DFT results

α-lanthanum sulfide by rVV10 => a-axis lattice constant 7.668 angstrom, cell length b 4.182 angstrom, lattice constant c 15.993 angstrom [observed: a = 7.66, b = 4.22, c = 15.95 Å (diffraction, on the paper's own axes)]
MnP-type IrSi (Pnma) by revPBE => a-axis lattice constant 5.589 angstrom, cell length b 3.284 angstrom, lattice constant c 6.331 angstrom [observed: a = 5.558, b = 3.211, c = 6.273 Å (diffraction, on the paper's own axes)]
YbIn3 (Pm-3m) by r2SCAN+rVV10 => a-axis lattice constant 4.571 angstrom [observed: a = 4.611 Å (diffraction)]
gadolinium cuprate (I4/mmm, #139) by HSE06+D3 (remark: in its own antiferromagnetic order) => magnetization M 0.0 μB per atom